Simulation summary

rigid-ion Morse (force field) predicts that barium zinc oxide (BaZnO$_2$) [Cmcm, no. 63] (-0.5% biaxial strain in the (001) plane) has a volume of 15.4 Å³/atom. In experiments on unstrained BaZnO2 (P3121), the volume is 17.00 Å³/atom (diffraction).